Calculated properties

At the GGA-PBE level, Sr2VNbO6 [P4/mmm] (-2.25% biaxial strain in the (001) plane) shows a density of states N(E) averaged over approximately E$_{F}$ ± 0.2 eV of 0.319 states/eV per atom, a spin polarization near the Fermi level of 47.49 %, a maximum local spin moment of 1.089 μ_B, an E(ε) − E(0) of 13.43 meV atom⁻¹ and a mean in-plane stress σ$_{∥}$ (positive = tensile) of -7.767 GPa. According to GGA-PBEsol, Al$_{2}$GaInO$_{6}$ [Cm, monoclinic] has a formation energy from the elements of -2.41 eV/atom. At the MS2 level, MgSnS$_{2}$ [P4mm, tetragonal] (under 1 GPa) shows a theoretical energy band gap of 0.50 eV. At the MACE-MPA-0 (machine-learned potential) level, RuNbO4 [Cmmm] shows a Voigt–Reuss–Hill shear modulus of 58.79 GPa, an aggregate Young's modulus Y (VRH) of 160.9 GPa, a Poisson's ratio ν$_{H}$ in the Hill approximation of 0.368, a longitudinal sound velocity v$_{l}$ (polycrystalline) of 6.785 km/s, an aggregate shear-wave velocity V$_{S}$ of 3.099 km/s and a Debye temperature from elastic wave velocities of 458.5 K. At the r²SCAN level, cubic PbHfO3 [Pm-3m] shows a structural energy difference relative to the Imma form of 27.11 meV atom⁻¹. Measurements on Ag2O (Pn-3m) find a volume of 17.50 Å³/atom (diffraction). At the optB88-vdW level, cubic Ag$_{2}$O shows an atomic volume of 18.6 Å³ per atom. According to GGA-PBE, cubic PbTiO3 [Pm-3m] (started as Pm-3m) (remark: doubtful: it includes the strain energy of another functional's geometry) has a structural energy difference relative to the P4mm form of 35.63 meV atom⁻¹. According to PBE+U, TaErC$_{2}$ [R$\bar{3}$m, rhombohedral] has a DOS at E$_{F}$ of 0.157 states/eV per atom, a Fermi velocity averaged over the Fermi surface of 5.600 10⁵ m/s, a spin polarization near the Fermi level of -1.30 % and a maximum local spin moment of 2.982 μ_B. According to r²SCAN, WMoO$_{6}$ [Amm2, orthorhombic] (-0.8% biaxial strain parallel to (001)) (remark: doubtful: the result may have an error that comes from the set-up or the analysis) has an average electron effective mass of 0.47 m_e. At the AM05 level, ZnCdS$_{2}$ [R3m, rhombohedral] (-2% biaxial strain parallel to (0001)) shows an E(ε) − E(0) of 6.711 meV atom⁻¹ and a mean in-plane stress σ$_{∥}$ (positive = tensile) of -2.399 GPa. According to r2SCAN+SOC, HgAg$_{2}$Sr [Cmcm, orthorhombic] (+3.6% axial strain in the [001] direction) has a theoretical energy band gap of 0.00 eV. At the SevenNet-0 (machine-learned potential) level, Li2IrReO6 [R3] (remark: without LO-TO splitting) shows a highest phonon wavenumber at q = 0 (without LO–TO splitting) of 731 1/cm. At the r²SCAN level, AlScYN$_{3}$ [Imm2, orthorhombic] (+1.2% biaxial strain parallel to (001)) shows a maximum first-shell bond length around scandium of 2.365 Å and a lattice strain Δd/d$_{0}$ of the (001) planes of -0.523 %. According to r²SCAN, InY$_{3}$N$_{4}$ [R$\bar{3}$m, rhombohedral] has a formation energy from the elements of -1.47 eV/atom. At the GGA-PBE level, Ca2Hg3Ge [R-3m] (+3% uniaxial strain along [11-20]) shows a mean transverse normal strain of -1.046 %. At the GGA-PBEsol level, Mg$_{5}$STe$_{4}$ [R3m, rhombohedral] shows a theoretical minimum direct band gap of 1.857 eV. At the MACE-MPA-0 (machine-learned potential) level, Ga5AlP6 [Cm] (+3% biaxial strain in the (001) plane) shows an E(ε) − E(0) of 16.22 meV atom⁻¹ and a mean in-plane stress σ$_{∥}$ (positive = tensile) of 4.019 GPa. According to LAK, HfSrS$_{3}$ [Pm$\bar{3}$m, cubic] has a harmonic average of the effective mass of holes over crystal directions of 0.648 m_e, a Voigt–Reuss–Hill shear modulus of 42.39 GPa, an aggregate Young's modulus Y (VRH) of 108.6 GPa, a C11 of 162.2 GPa and a C12 of 42.62 GPa. At the rev-vdW-DF2 level, WMo2VSe8 [Pmm2] (on the lattice of WMo2VS8) shows an average distance from each atom to its closest neighbor of 2.477 Å and an average Se-site bond length (3 nearest neighbors) of 2.486 Å. According to GGA-PBEsol, RuWO$_{4}$ [P$\bar{4}$2$_{1}$m, tetragonal] (+2% biaxial strain parallel to (001)) has an atomic volume of 10.9 Å³ per atom. According to r²SCAN, Sc3InGa2N6 [C2] has an average Ga-site bond length (6 nearest neighbors) of 2.181 Å. According to GGA-PBE, Zn3S4 [Fd-3m] (on the lattice of Co3S4) has a density of states N(E) averaged over approximately E$_{F}$ ± 0.4 eV of 0.515 states/eV per atom. According to r²SCAN, TiTaNb2Ru4 [Amm2] has an atomic volume of 15.5 Å³ per atom. According to GGA-PBE, defect chalcopyrite Ga$_{2}$ZnSe$_{4}$ (+1% biaxial strain parallel to (001)) has an average electron effective mass of 0.14 m_e. At the vdW-DF2 level, Sn$_{4}$Rh$_{6}$YLa [P6/mmm, hexagonal] shows a formation energy from the elements of -0.42 eV/atom. At the GGA-PBE level, NbTa$_{3}$HfC$_{5}$ [Imm2, orthorhombic] (-1.5% biaxial strain parallel to (001)) shows a density of states N(E) averaged over approximately E$_{F}$ ± 0.2 eV of 0.289 states/eV per atom, an E(ε) − E(0) of 10.97 meV atom⁻¹ and a mean in-plane stress σ$_{∥}$ (positive = tensile) of -10.34 GPa. In the lab, WO3 (hexagonal, P6/mmm) shows a band gap of 2.74 eV (nanostructure, UV-vis diffuse reflectance). According to BLYP, h-WO$_{3}$ [P6/mmm, hexagonal] has a theoretical energy band gap of 0.47 eV. According to GGA-PBEsol, TaAlBa$_{2}$O$_{6}$ [P4/mmm, tetragonal] has a C33 of 248.2 GPa, a C44 of 124.0 GPa, a Poisson's ratio ν$_{H}$ in the Hill approximation of 0.228, a longitudinal sound velocity v$_{l}$ (polycrystalline) of 6.564 km/s, an aggregate shear-wave velocity V$_{S}$ of 3.896 km/s and a Debye temperature from elastic wave velocities of 550.5 K. According to GGA-PBEsol, FeCr$_{5}$Se$_{3}$Te$_{3}$ [P3m1, trigonal] (-0.5% biaxial strain parallel to (0001)) has a lattice parameter a of 3.819 Å, a c-axis length of 17.41 Å, a mass density of 7.065 g/cc, an average distance from each atom to its closest neighbor of 2.602 Å, a minimum first-shell coordination distance d$_{min}$ of Se of 2.487 Å and a maximum first-shell bond length around selenium of 2.625 Å. At the PET-MAD-S 1.6 (machine-learned potential) level, PtIr$_{3}$ [Imm2, orthorhombic] shows an atomic volume of 14.6 Å³ per atom. According to PBEsol+U, CrWO$_{6}$ [P4/mmm, tetragonal] (remark: doubtful) has a maximum local spin moment of 0.544 μ_B. At the GGA-PBE level, VCaO$_{2}$Se [Amm2, orthorhombic] shows a total magnetic moment per atom of 0.20 μB/atom.